Calculated properties

Formula	Symmetry	Theory	V/N [Å³/atom]	experiment
Pd5TlSe	P4/mmm, #123	r2SCAN meta-GGA	17.0	-
normal spinel magnesium aluminium oxide	-	r2SCAN meta-GGA	9.4	volume = 9.87 Å³/atom (diffraction)
Ti3NbC4	Pm-3m	r2SCAN meta-GGA	10.4	-
RbNaZrS3	C2/c, #15	r²SCAN+rVV10	26.9	-
distrontium germanide	Fm-3m, #225	r2SCAN meta-GGA	37.2	Sr2Ge (Pnma): volume = 33.67 Å³/atom (diffraction)
Li4Ni3Mn3O12	P-1	r²SCAN+U	9.4	-
Y4Ni3C5	C2/m	r2SCAN meta-GGA	14.6	-
MgAl2Te4	I-4, #82	r²SCAN+rVV10	32.2	-
Ba3P4	Fdd2	r2SCAN meta-GGA	30.4	volume = 29.74 Å³/atom (diffraction)
LS2	Ccc2, #37	r²SCAN+rVV10	11.2	volume = 11.23 Å³/atom (293 K, diffraction)
KTm2Ag3Se5	Cmcm	r²SCAN+rVV10	24.6	-
Ba2Ca2P2O	I4/mmm, #139	r²SCAN+rVV10	25.4	-
Mn3Fe4	I4/mmm	r2SCAN meta-GGA	12.6	-
Sc2Se2S	Fddd	r²SCAN+rVV10	22.8	-
Ti4Os5Al	P4/mmm, #123	r2SCAN meta-GGA	14.4	-
PN5S3F2	R3m, #160	r²SCAN+rVV10	15.5	-
ordered ScSe0.75S0.25	Cmmm, #65	r2SCAN meta-GGA	19.7	-
kesterite Cu2ZnSiTe4	-	r²SCAN+rVV10	26.2	-
zinc-blende CuCl	F-43m	r²SCAN+rVV10	18.9	volume = 19.90 Å³/atom (diffraction)
chalcopyrite-type zinc tin diphosphide	-	r2SCAN meta-GGA	22.6	-
CrTiSe4	P2/m, #10	r2SCAN meta-GGA	22.1	-
CeNiC2	Amm2, #38	r2SCAN meta-GGA	13.2	-
GaGeO3	P-31m, #162	r2SCAN meta-GGA	12.4	-
Cu2MnI4	I-42m, #121	r2SCAN meta-GGA	32.2	-
MgCr2O4	Fd-3m	HSE06 hybrid DFT	10.3	volume = 10.32 Å³/atom (293 K, diffraction)
Cu3AsSe4	Pmn21, #31	r2SCAN meta-GGA	21.3	-
YIn(PO4)2	I-4m2, #119	r2SCAN meta-GGA	11.5	-
alpha-tristrontium phosphate	R-3m, #166	r2SCAN meta-GGA	12.8	volume = 12.76 Å³/atom (diffraction)
LaNiGa	P21/c	r2SCAN meta-GGA	20.8	volume = 20.64 Å³/atom (diffraction)
Cu2CdSnTeSe3	Cm, #8	HSEsol	25.2	-
BaSi2O2N2	Pbcn	r²SCAN+rVV10	13.1	volume = 13.27 Å³/atom (diffraction)
BaBi6V4O20	P-1	HSE06 hybrid DFT	15.8	-